Crystal  Space group  Case  Functional  Average volume per atom [Å^3/atom]  experiment
ZrAc2SeS4  No. 26  -  r2SCAN+rVV10  24.7  -
NaVN2  R-3m  -  PBE  10.4  -
Hg3TlKSe4  No. 12  -  r2SCAN+rVV10  28.7  -
MoP  No. 109  -  r²SCAN  14.4  MoP (P-6m2): volume 14.35 Å³/atom (diffraction)
Li2Ca2MgO4  R-3m  -  r²SCAN  10.9  -
SrHBr  No. 194  -  PBE  22.7  SrHBr (P4/nmm): volume 21.99 Å³/atom (diffraction)
CoK2H7  No. 156  -  PBE  13.0  -
TaTl2KTe4  No. 121  -  r2SCAN+rVV10  36.2  -
MnNaGe  No. 129  -  r²SCAN  21.8  -
monoclinic NbErO4  -  -  r²SCAN  12.0  -
cubic YOF  No. 216  -  r²SCAN  13.0  YOF (R-3m): volume 13.10 Å³/atom (diffraction)
Bi6PdMn6  No. 189  -  r²SCAN  23.4  -
Os4Nb2Si3  No. 46  -  PBE  14.7  -
Ru(SeO3)2  P-1  -  r²SCAN  14.4  -
GaLiO2  No. 62  without spin polarization  r2SCAN+U+rVV10  8.5  GaLiO2 (Pna21): volume 10.75 Å³/atom (diffraction)
KPbNbTcO6  Ima2  -  r2SCAN+rVV10  14.5  -
K2MnPt2  Ibam  -  r²SCAN  29.5  -
Ga2IrY  No. 63  -  r²SCAN  18.3  -
BeTi2  No. 123  -  r2SCAN+rVV10  14.9  -
2H-WS2  -  -  r²SCAN  19.1  volume 17.68 Å³/atom (diffraction)
AgCuCl2  R3m  -  r2SCAN+rVV10  20.2  -
ULuCl8  No. 82  -  r2SCAN+U  24.6  -
In2Ca  No. 194  -  r²SCAN  27.0  -
SrCuAs  P63/mmc  -  PBE  22.8  -
ZrIn2Br6  No. 14  -  r2SCAN+rVV10  31.9  -
Ni3Ti4  No. 191  -  r²SCAN  13.6  -
rhombohedral CoLaO3  -  -  r2SCANh  10.9  CoLaO3 (Pm-3m): volume 11.15 Å³/atom (diffraction)
Rh3Sn  Pm-3m  -  r²SCAN  15.1  -
FeMnY2O6  No. 14  -  r2SCAN+U  11.3  -
CsPbLaF6  Cmcm  -  PBE  19.8  -
Fe9Ti3Si4  No. 139  -  r²SCAN  11.1  -
KSbF6  No. 148  -  r²SCAN  18.1  -